Calculated properties

Experimentally, TiN (Fm-3m) has a volume of 9.49 Å³/atom (diffraction).
Task: estimate the PET-OMat-S (machine-learned potential) result for titanium(III) nitride (P6₃/mmc).
Answer: volume 10.0 Å³/atom

Q: What does PET-OMAD-S (machine-learned potential) give for Cd3B2Si3C2 (P-6m2)?
A: The volume is 14.2 Å³/atom.

Experiment gives TiO2 (P42/mnm) a volume of 10.40 Å³/atom (diffraction).
Task: estimate the Buckingham (force field) result for titanium(IV) oxide (Fd-3m).
Answer: volume 25.5 Å³/atom

Task: estimate the CHGNet 0.3.0 (machine-learned potential) result for B₃Al₂Sb₅ (I-4m2) (remark: doubtful: it relaxed to a cell whose proportions differ from the given one's by over 8%).
Answer: volume 22.1 Å³/atom

Measurements on unstrained ZnGeP2 (I-42d) find a volume of 20.05 Å³/atom (diffraction).
Q: What does PET-MAD-S 1.6 (machine-learned potential) give for chalcopyrite ZnGeP2 (I-42d) (-2% biaxial strain in the (001) plane)?
A: The volume is 19.5 Å³/atom.

Q: What does PET-MAD-S 1.6 (machine-learned potential) give for Cu₂ClBr (P3m1) (+0.8% equibiaxial strain in (0001))?
A: The volume is 21.0 Å³/atom.

Task: estimate the rigid-ion Morse (force field) result for Sr₂ZrSnO₆ (strontium zirconium tin oxide) (C2/m) (-0.75% equibiaxial strain in (001)).
Answer: volume 13.6 Å³/atom

Experiment gives Cu (Fm-3m) a volume of 11.58 Å³/atom (diffraction).
Task: estimate the DFT (PBEsol) result for copper (Fm-3m).
Answer: volume 11.2 Å³/atom

Q: What does r²SCAN+D3(BJ) give for HfPtTe₄ (hafnium platinum telluride) (P2/m) (at a pressure of 1 GPa)?
A: The volume is 28.0 Å³/atom.

Q: What does r²SCAN+SOC give for InBGe (P6₃/mmc)?
A: The volume is 18.7 Å³/atom.

Q: What does PBE+U give for K₂Mn₃Ge₅O₁₄ (P-1)?
A: The volume is 14.7 Å³/atom.

Task: estimate the DFT (PBE) result for SnPbSe₂ (tin lead selenide) (R-3m) (-1.2% equibiaxial strain in (10-10)).
Answer: volume 28.7 Å³/atom